How well do first-principles methods describe C10H9N3OS (P-1)?

### Volume
| source | value | notes |
|---|---|---|
| r2SCAN+rVV10 | 10.09 Å³/atom | calculated |
| measured | 10.74 Å³/atom | 293 K, diffraction |